Computed values

formula & space group & method & magnetization M [Bohr magnetons per atom] & observed \\
\hline
Al3NbB8 & P6/mmm & GGA-PBEsol & 0.00 & - \\
CdAs2 & I4122 & r2SCAN+rVV10 & 0.00 & - \\
Cu2Sr2K & P-6m2 & r2SCAN meta-GGA & 0.00 & - \\
SnGeI4 & Pmm2 & rev-vdW-DF2 & 0.00 & - \\
Co2ThB2 & I4/mmm & GGA-PBEsol & 0.00 & - \\
K2PtCl6-type ZrTl2Cl6 & - & r2SCAN meta-GGA & 0.00 & - \\
CrSBr & P42/mmc & r2SCAN meta-GGA & 1.00 & CrSBr (orthorhombic layered van der Waals, Pmmn): saturation moment per atom = 0.9167 μB (single crystal, in a saturating field, magnetization) \\
Th2LaB2C3 & P2/m & r2SCAN+rVV10 & 0.00 & - \\
LuLi3K2O4 & P-1 & r2SCAN meta-GGA & 0.00 & - \\
ReGdH9 & P-6m2 & r2SCAN meta-GGA & 0.00 & - \\
WC-type TaAs & - & r2SCAN meta-GGA & 0.00 & - \\
ordered Ge0.25Si0.75O2 & C2 & r2SCAN meta-GGA & 0.00 & - \\
AlRh2Mg & Fm-3m & r2SCAN meta-GGA & 0.00 & - \\
stannite CdCu2SiTe4 & - & r2SCAN meta-GGA & 0.00 & - \\
RbTaO2(OH)2 & Ama2 & r2SCAN meta-GGA & 0.00 & - \\
CuSr2LiP2 & Pmmn & r2SCAN meta-GGA & 0.00 & - \\